Simulation summary

ordered BaSi0.5Ge0.5F6 (C2/m)
functional: DFT (PBEsol)
theoretical density: 4.656 g/cm3
mean NN distance: 1.892 Å
a: 6.293 Å
b: 7.284 Å
lattice parameter c: 9.631 Å
conventional-cell β: 102.9 deg

TaWCo4 (F-43m)
functional: DFT (PBEsol)
N(E) within ~0.2 eV of E_F: 1.607 states/eV per atom
spin polarisation in the vicinity of the Fermi level: -9.60 %
largest local spin magnetic moment μ_spin: 0.176 μ_B

MgY2GeO6 (P4/mmm), on the lattice of MgLa2GeO6
functional: revPBE
computed band gap E_g: 2.6 eV

ordered Sn0.25Si0.75 (Fmm2), +1.5% biaxial strain in the (010) plane
functional: GFN1-xTB (tight binding)
remark: without LO-TO splitting
highest phonon wavenumber at q = 0 (without LO–TO splitting): 458 cm⁻¹

HfSnTe2Se2 (C2)
functional: PW91
remark: doubtful
hole conductivity effective mass (directional harmonic mean): 0.705 mₑ

ordered Na0.5Li0.5AlO2 (Pc), +2% biaxial strain in the (100) plane, other dimensions held
functional: DFT (PBE)
mean NN distance: 1.865 Å
minimum first-shell coordination distance d_min of Al: 1.754 Å
d_max from Al to its first coordination shell: 1.821 Å

KLaPbNbO6 (F-43m), at 2.5 GPa
functional: DFT (PBEsol)
remark: doubtful: the average over energy may be far from the value at the Fermi level itself, and can even change the other way
N(E) within ~0.2 eV of E_F: 0.297 states/eV per atom

CdLiBi (P4/nmm), on the lattice of MgLiBi
functional: RPBE+D3
N(E) within ~0.2 eV of E_F: 0.309 states/eV per atom

Hf2Zr2C3N (R3m), +1% uniaxial strain along [0001]
functional: MACE-MPA-0 (machine-learned potential)
strain energy: 1.728 meV/atom
axial stress under uniaxial loading (tensile positive): 4.375 GPa

CdZn5S3Se3 (Cm), -1.5% biaxial strain in the (001) plane
functional: DFT (PBEsol)
a: 14.40 Å
b: 3.871 Å
lattice parameter c: 9.542 Å
theoretical density: 5.002 g/cm3
mean NN distance: 2.357 Å
minimum first-shell coordination distance d_min of Zn: 2.300 Å

RhAuCd4 (I422)
functional: DFT-LDA
N(E) within ~0.2 eV of E_F: 0.217 states/eV per atom

Nd2CuO4 (I4/mmm), +0.75% uniaxial strain along [001]
functional: MACE-MPA-0 (machine-learned potential)
V/N: 14 Å³/atom
lab value: unstrained Nd2CuO4 (I4/mmm): volume 13.57 Å³/atom (293 K, diffraction)

ordered MoSe0.5S1.5, two-dimensional crystal, +2.4% uniaxial strain along a shortest lattice vector
functional: Stillinger-Weber (force field)
strain energy: 4.822 meV/atom
uniaxial membrane stress (negative in compression): 2.182 N/m

ordered Zr0.5Ti0.5SSe (P3m1), -2% biaxial strain in the (0001) plane
functional: optB88-vdW
V/N: 22 Å³/atom

SnTe, sheet
functional: DFT (PBEsol)
mean NN distance: 2.932 Å
distance between the outermost atomic planes: 3.307 Å
a: 4.291 Å
b: 11.40 Å
⟨d⟩ from the Sn site to its 5 NNs: 3.077 Å

WReS2Te2 (P-6m2)
functional: r2SCAN+rVV10
N(E) within ~0.2 eV of E_F: 0.299 states/eV per atom